Simulation summary

## K2TaNbO6 (space group Pm), +4.5% [001] uniaxial strain
GGA-PBEsol results
volume: 13.0 Å³/atom

## Tl3Al (space group P-6m2)
GGA-PBE results
volume: 28.0 Å³/atom

## CuAsH4 (space group Cmmm), at p = 4 GPa
rev-vdW-DF2 results
volume: 8.5 Å³/atom

## WMoSe4 (space group P-6m2), (0001) biaxial strain, ε = +1%
LDA results
volume: 19.7 Å³/atom

## Lu2Sn2O7 (space group Fd-3m)
GGA-PBE results
volume: 13.1 Å³/atom

## IrRhAl2 (space group P4/mmm), -1% biaxial strain in the (001) plane
revTPSS results
volume: 13.2 Å³/atom

## BaSrZr2O6 (space group P4/mmm)
PET-OMat-S (machine-learned potential) results
volume: 14.9 Å³/atom

## SnSi2GeO8 (space group P-4m2)
PBE+U results
volume: 21.1 Å³/atom

## Pd2Au3In2Sn3 (space group P2/m)
PET-OMat-S (machine-learned potential) results
remark: doubtful: it relaxed to a cell whose proportions differ from the given one's by over 8%
volume: 21.9 Å³/atom

## BiOF (space group R-3m), (0001) biaxial strain, ε = -2.4%
SevenNet-l3i5 (machine-learned potential) results
volume: 15.7 Å³/atom
experimental value: unstrained BiOF (P4/nmm): volume = 14.57 Å³/atom (diffraction)

## ScInAlN3 (space group Cm), (001) biaxial strain, ε = -3.6%
PET-OMAD-S (machine-learned potential) results
volume: 12.7 Å³/atom

## Pb2SSe (space group R-3m)
GGA-PBE results
volume: 28.5 Å³/atom

## BaPbTi2O6 (space group Pmm2), -2% [001] uniaxial strain
GGA-PBEsol results
volume: 12.5 Å³/atom

## Fe2CoPd (space group P4/mmm)
LDA results
volume: 11.6 Å³/atom

## In2YAlN4 (space group I-4)
r²SCAN results
volume: 14.7 Å³/atom

## Ti2MoN3 (space group I4/mmm), at p = 16 GPa
GGA-PBE results
volume: 9.3 Å³/atom

## Ag3Zn3Sn2 (space group Pm), (010) biaxial strain, ε = +1%
r²SCAN results
volume: 19.0 Å³/atom

## Cu2PbO2 (space group C2/c), (001) biaxial strain, ε = -0.75%
PET-OMat-S (machine-learned potential) results
volume: 15.4 Å³/atom
experimental value: unstrained Cu2PbO2 (C2/c): volume = 15.08 Å³/atom (diffraction)

## PbSnSSe (space group R3m), (0001) biaxial strain, ε = -1.6%
PBE+SOC results
volume: 26.9 Å³/atom

## layered LiNbO2
r²SCAN results
volume: 9.5 Å³/atom
experimental value: volume = 9.66 Å³/atom (diffraction)

## half-Heusler LuNiSb
GGA-PBE results
volume: 20.7 Å³/atom
experimental value: volume = 20.04 Å³/atom (diffraction)

## LuIn3 (space group Pm-3m)
r²SCAN results
volume: 23.8 Å³/atom
experimental value: volume = 23.59 Å³/atom (diffraction)

## LaP5 (space group P21/m), (001) biaxial strain, ε = +0.75%
GGA-PBEsol results
remark: doubtful: this method may have relaxed the cell to another structure than the given one
volume: 20.0 Å³/atom

## ScVNb2O8 (space group C222)
r²SCAN results
volume: 12.7 Å³/atom

## SnSiO4 (space group C2)
GGA-PBE results
volume: 18.4 Å³/atom

## ScAlO3 (space group Cm), -1.6% [100] uniaxial strain
SevenNet-l3i5 (machine-learned potential) results
volume: 11.0 Å³/atom
experimental value: unstrained ScAlO3 (Pnma): volume = 9.30 Å³/atom (diffraction)

## hcp Ag
GGA-PBEsol results
volume: 16.7 Å³/atom
experimental value: volume = 17.81 Å³/atom (diffraction)

## T′-La2CuO4 (space group I4/mmm)
PET-OMAD-S (machine-learned potential) results
volume: 14.2 Å³/atom
experimental value: La2CuO4 (Cmce): volume = 13.58 Å³/atom (diffraction)

## In8P7As (space group Cm), (010) biaxial strain, ε = -3%
PET-MAD-S 1.6 (machine-learned potential) results
volume: 25.1 Å³/atom

## CsCl-type PdLi (space group Pm-3m)
optB86b-vdW results
volume: 13.0 Å³/atom
experimental value: volume = 13.31 Å³/atom (diffraction)

## Ruddlesden-Popper Sr2SnO4 (space group I4/mmm), +0.5% biaxial strain in the (001) plane
CHGNet 0.3.0 (machine-learned potential) results
volume: 15.5 Å³/atom

## rocksalt GeS
AM05 results
volume: 19.0 Å³/atom
experimental value: GeS (Pnma): volume = 20.48 Å³/atom (diffraction)